DFT results

According to SCAN, AsGeO3 (Fm-3m) has a calculated band gap of 0.72 eV.
At the HSE06@PBE level, ordered PbS0.5Se0.5 (C2/m) (remark: doubtful: the step to a band edge, which was taken from another method's bands, may not hold here) shows a calculated band gap of 0.58 eV. Experimentally, PbS0.5Se0.5 (alloy, Fm-3m) has a band gap of 0.33 eV (300 K).
At the r2SCAN+D3(BJ) level, InNaO (F-43m) (same cell size and shape as NaLiO) shows a calculated band gap of 0.00 eV.
According to RPBE+SOC, WVSi (I4mm) has a calculated band gap of 0.00 eV.
According to r2SCAN+D3(BJ), MgO2Sn (P4mm) (at 2 GPa) has a calculated band gap of 1.53 eV.
At the LDA level, GaNd2O6Sc (P4/mmm) (at 10 GPa) shows a calculated band gap of 0.00 eV.
At the PBE level, HfZrO4 (P-4m2) shows a calculated band gap of 4.27 eV.
According to rSCAN, SiGe (R-3m) (-1% biaxial strain in the (11-20) plane) has a calculated band gap of 0.59 eV. Measurements on Si0.5Ge0.5 (alloy, amorphous) find an optical gap of 1.45 eV (film, hydrogenated a-Si,Ge:H, about 50 at.% Ge, glow discharge, Tauc plot).
According to HSE06, a two-dimensional crystal of InSbSe3 (same cell size and shape as BiSbSe3) has a calculated band gap of 1.14 eV.
At the PBE level, ordered InGa0.5Al0.5O3 (Cm) (uniaxially strained by +1.2% along [100]) shows a calculated band gap of 1.29 eV.
At the PBEsol level, Ni2InSb (Pmn21) (+5.4% shear strain between [001] and [010]) shows a calculated band gap of 0.00 eV.
At the r2SCAN+D3(BJ) level, Se4TaW (P-3m1) (+1% (0001) biaxial strain) shows a calculated band gap of 0.00 eV.
At the LDA level, Hg2Sb2Te5 (P3m1) (P3m1 order with 43% unlike pairs) shows a calculated band gap of 0.00 eV.
At the HSEsol level, LiSbSe2 (I41/amd) (-1.5% biaxial strain in the (100) plane) shows a calculated band gap of 0.00 eV.
At the PBEsol level, ordered BaZr0.5Ti0.5O3 (P4/mmm) (uniaxially strained by +1.6% along [001]) shows a calculated band gap of 1.82 eV. Experimentally, unstrained BaZr0.5Ti0.5O3 (alloy, Pm-3m) has a band gap of 3.3 eV (diffuse reflectance).
According to HSE06@PBE, ordered W0.5Mo0.5S1.75Se0.25 (P3m1) (-2% (0001) biaxial strain) has a calculated band gap of 1.21 eV.